Computed values

Ga7AlN5As3 (P3m1), -1.5% biaxial strain in the (0001) plane by DFT-r2SCAN → density of states within about 0.4 eV of the Fermi level 0.074 states/eV per atom, energy relative to the unstrained cell 5.720 meV/atom, mean in-plane stress, positive in tension -4.136 GPa
tetragonal Nb2Ga intermetallic (I4/mmm) by r2SCAN-L → density of states within about 0.2 eV of the Fermi level 0.993 states/eV per atom, mean Fermi velocity 2.692 10⁵ m/s
triclinic BeInAlSeS3 (P1) by mBEEF → volume 22.1 Å³/atom
Ta2NbB4 (Immm) by DFT-PBEsol → calculated band gap 0.00 eV
cubic strontium lanthanum selenide SrLa2Se4 (Fd-3m) by DFT-PBEsol → static dielectric constant 13.0
Li4SSe (R-3m) by DFT-PBEsol → elastic constant C13 17.82 GPa, elastic constant C33 80.06 GPa, elastic constant C44 29.45 GPa, Poisson's ratio (Hill average) 0.193, longitudinal speed of sound in a polycrystal 5.751 km/s, transverse speed of sound in a polycrystal 3.549 km/s
Ga6P4AsSb (P3m1) by DFT-PBEsol → lowest optical phonon at the zone centre (negative if imaginary) 35.49 cm⁻¹, mean lattice thermal conductivity at 300 K 18.16 W/(m K), lattice thermal conductivity across the c axis at 300 K 22.87 W/(m K), mean lattice thermal conductivity at 300 K with a single isotope of each element 18.70 W/(m K)
monoclinic ordered BeZnTe1.5Se0.5 (C2) by SCAN (remark: doubtful: it includes the strain energy of another functional's geometry) → energy of mixing from BeZnTe2 and BeZnSe2 in the I-42d structure 16.18 meV/atom
tetragonal YTe (yttrium monotelluride) (P4/nmm), on the lattice of ScTe by optB88-vdW → density of states within about 0.2 eV of the Fermi level 0.486 states/eV per atom, mean Fermi velocity 5.308 10⁵ m/s
tetragonal cesium platinum hydride Cs2PtH4 (I4/mmm) by DFT-r2SCAN (remark: doubtful) → hole mass (harmonic mean over directions) 6.125 m_e
tetragonal MgTaPt2 intermetallic (P4/mmm) by r2SCAN+SOC → density of states within about 0.2 eV of the Fermi level 0.378 states/eV per atom
CaIn2PbI6 (R3) by PET-OMat-S (machine-learned potential) → shear modulus (Hill average) 4.05 GPa, Young's modulus (Hill average) 11.12 GPa, elastic constant C11 20.39 GPa, elastic constant C12 14.17 GPa, elastic constant C13 11.91 GPa, elastic constant C33 17.55 GPa
trigonal strontium magnesium oxide SrMgO2 (P3121) by DFT-HSE06 → formation energy -2.67 eV/atom
CsTbS2 (P63/mmc) by rMS-RPBEl (remark: doubtful: it includes the strain energy of another functional's geometry) → formation energy -1.80 eV/atom
rhombohedral ordered In0.4Al0.6As0.6Sb0.4 (R3m) by DFT-HSE06 → lowest optical phonon at the zone centre (negative if imaginary) 30.65 cm⁻¹
tetragonal InO (indium monoxide) (I4/mmm), -1% biaxial strain in the (001) plane by TASK → calculated band gap 1.96 eV
orthorhombic ordered Ga0.8Al0.2P0.8As0.2 (Imm2) by DFT-r2SCAN → volume 20.8 Å³/atom
β-lithium nitride (P63/mmc) by PET-OMat-S+D3(BJ) (machine-learned potential) → formation energy -0.59 eV/atom; vs measured: Li3N (P6/mmm): formation enthalpy = -164 kJ/mol
cubic TaRu2Al intermetallic (Fm-3m), on the lattice of TaCo2Al by WC → density of states within about 0.2 eV of the Fermi level 0.057 states/eV per atom
rhombohedral MgGeN2 (magnesium germanium nitride) (R-3m), -0.5% uniaxial strain along [11-20] by DFT-PBEsol → volume 9.4 Å³/atom
zircon-type bismuth vanadate, +0.75% biaxial strain in the (001) plane by PET-OMAD-S (machine-learned potential) → energy relative to the unstrained cell 0.911 meV/atom, mean in-plane stress, positive in tension 1.343 GPa
trigonal strontium calcium selenide Sr2CaSe3 (P-3m1) by DFT-PBEsol → elastic constant C13 32.08 GPa, elastic constant C33 78.33 GPa, elastic constant C44 38.87 GPa, Poisson's ratio (Hill average) 0.235, longitudinal speed of sound in a polycrystal 4.465 km/s, transverse speed of sound in a polycrystal 2.629 km/s
monoclinic lanthanum yttrium selenide LaY3Se8 (Cm) by DFT-r2SCAN → formation energy -1.84 eV/atom
orthorhombic InCl (indium(I) chloride) (Cmcm) by DFT-HSE06 → volume 31.2 Å³/atom; vs measured: InCl (P213): volume = 29.56 Å³/atom (diffraction)